{"compound": "cubic HfNi4Hg intermetallic", "space_group": "F-43m", "method": "AM05", "ΔEf [eV atom⁻¹]": -0.4}
{"compound": "monoclinic C26H16S2", "space_group": "P2/c", "method": "SevenNet-0+D3(BJ) (machine-learned potential)", "remark": "doubtful: it relaxed to a cell whose proportions differ from the given one's by over 8%", "atomic volume [A^3/atom]": 10, "lab value": "volume 10.57 Å³/atom (173 K, diffraction)"}
{"compound": "ZnGeO3", "space_group": "Amm2", "method": "GW (G0W0 from HSE06)", "computed band gap Eg [eV]": 4.5}
{"compound": "tetragonal CoNiAl2 intermetallic", "space_group": "P4/mmm", "method": "HSE12", "mean density of states in a window of roughly ±0.2 eV centred on EF [states/eV per atom]": 0.194, "average electron speed at the Fermi level [10⁵ m/s]": 9.425}
{"compound": "monoclinic Mg5Sn2 intermetallic", "space_group": "C2/m", "method": "GAM", "ΔEf [eV atom⁻¹]": 0.0}
{"compound": "tetragonal PdZn8 intermetallic", "space_group": "I4/mmm", "system": "on the lattice of PdAu8", "method": "LDA", "mean density of states in a window of roughly ±0.2 eV centred on EF [states/eV per atom]": 0.378}
{"compound": "tetragonal yttrium disilicide", "method": "LDA", "atomic volume [A^3/atom]": 18, "lab value": "YSi2 (P6/mmm): volume 17.71 Å³/atom (diffraction)"}
{"compound": "triclinic LuSeO3F", "space_group": "P-1", "system": "-0.5% biaxial strain in the (001) plane", "method": "HSE06", "atomic volume [A^3/atom]": 16}
{"compound": "cubic tribarium tungstate", "space_group": "Fm-3m", "method": "HSE06", "effective mass of electrons [m0]": 0.64}
{"compound": "Si4AsN3O2", "space_group": "P1", "system": "P1 order with 42% unlike pairs", "method": "HSE12", "computed band gap Eg [eV]": 4.7}
{"compound": "trigonal strontium ruthenium iron oxide SrRuFeO6", "space_group": "P-31c", "method": "HSE06", "computed band gap Eg [eV]": 1.8}
{"compound": "TlSbF4", "space_group": "C2", "method": "DSH", "computed minimum direct band gap [eV]": 6.611}
{"compound": "rhombohedral lithium tantalum bismuth oxide Li2TaBiO6", "space_group": "R3", "method": "PBEsol", "ΔEf [eV atom⁻¹]": -2.0}
{"compound": "orthorhombic Fe2PtAu3Ir2 intermetallic", "space_group": "Pmmm", "method": "PBEsol", "net magnetization [μB/atom]": 1.0}
{"compound": "orthorhombic cobalt nickel silicide CoNiSi4", "space_group": "Pmmn", "system": "+3% biaxial strain in the (100) plane", "method": "r2SCAN", "longest Co–neighbour distance in the first coordination sphere [angstrom]": 2.351, "perpendicular strain ε⊥ along the (100) normal [%]": -2.264}
{"compound": "LaLuP2", "space_group": "R-3m", "method": "PBEsol", "atomic volume [A^3/atom]": 23}
{"compound": "ζ-Fe2N-type CV2", "system": "at 5 GPa", "method": "HSE06", "mean density of states in a window of roughly ±0.4 eV centred on EF [states/eV per atom]": 0.336}
{"compound": "trigonal cesium rubidium palladium silicide CsRbPdSi2", "space_group": "P3m1", "method": "HSE12", "computed band gap Eg [eV]": 1.1}
{"compound": "Mg5Ag6In", "space_group": "Immm", "method": "LDA", "remark": "doubtful: it includes the strain energy of another functional's geometry", "ΔEf [eV atom⁻¹]": -0.2}
{"compound": "hexagonal CrSn2 intermetallic", "space_group": "P6222", "system": "-1.5% biaxial strain in the (0001) plane", "method": "PBEsol", "mean density of states in a window of roughly ±0.2 eV centred on EF [states/eV per atom]": 0.756, "electron spin polarization in an energy window around EF [%]": 21.44, "maximum local spin moment [μ_B]": 2.415, "strain energy per atom [meV atom⁻¹]": 5.417, "average of the two in-plane principal stresses (tension taken as positive) [GPa]": -2.622}
{"compound": "rhombohedral SnGe3Se2Te2", "space_group": "R3m", "method": "LDA", "directional harmonic mean hole mass ⟨1/mh*⟩⁻¹ [m0]": 0.223}
{"compound": "tetragonal scandium copper oxide Sc2CuO4", "space_group": "I4/mmm", "method": "MACE-MPA-0 (machine-learned potential)", "atomic volume [A^3/atom]": 11}
{"compound": "Ti2In3", "space_group": "Fdd2", "method": "PET-OMat-S (machine-learned potential)", "lowest q = 0 optical phonon frequency ν_opt (minus sign if imaginary) [cm^-1]": 53.16}
{"compound": "orthorhombic AgHgSI", "space_group": "Pmma", "method": "evGW0@r2SCAN", "computed band gap Eg [eV]": 2.5}
{"compound": "tetragonal cobalt zirconium silicide Co2ZrSi2", "space_group": "I4/mmm", "method": "HSE06", "atomic volume [A^3/atom]": 13}
{"compound": "cubic titanium cadmium carbide Ti6Cd2C", "space_group": "Fm-3m", "system": "on the lattice of Ti6Al2C", "method": "BEEF-vdW", "mean density of states in a window of roughly ±0.2 eV centred on EF [states/eV per atom]": 1.434}
{"compound": "monoclinic strontium lutetium niobium oxide Sr2LuNbO6", "space_group": "C2/m", "method": "HSE06+BSE", "remark": "doubtful", "Eb^exc of the direct-exciton ground state [eV]": 0.742, "energy of the first bright exciton [eV]": 4.125, "index of refraction at 589 nm (excitons included)": 2.138}
{"compound": "Heusler MnCo2Sn", "method": "r2SCAN", "lattice parameter a [angstrom]": 5.957, "calculated density [g/cm³]": 9.161, "mean nearest-neighbour distance [angstrom]": 2.579, "lab value": "a = 6.003 Å (Cu2MnAl type)"}
{"compound": "triclinic CuFeBr2I2", "space_group": "P1", "method": "r2SCAN", "shear modulus (VRH average) [GPa]": 6.43, "E_VRH [GPa]": 15.56, "maximum local spin moment [μ_B]": 3.727, "isotropic Poisson ratio (VRH)": 0.209, "longitudinal sound velocity vl (polycrystalline) [km s⁻¹]": 1.999, "speed of sound (shear waves, polycrystal) [km s⁻¹]": 1.212}
{"compound": "hexagonal titanium(IV) sulfide", "space_group": "P63mc", "method": "GW (G0W0 from HSE06)", "computed band gap Eg [eV]": 1.0, "lab value": "TiS2 (C6, P-3m1): optical gap 0.7 eV (298 K, Ti1+xS2, x near 0)"}
{"compound": "LaCrO4", "space_group": "I41/a", "method": "BEEF-vdW", "mean density of states in a window of roughly ±0.4 eV centred on EF [states/eV per atom]": 0.374, "electron spin polarization in an energy window around EF [%]": 98.24, "maximum local spin moment [μ_B]": 0.921}
{"compound": "TaMo3S8", "space_group": "Imm2", "method": "rev-vdW-DF2", "computed band gap Eg [eV]": 0.0}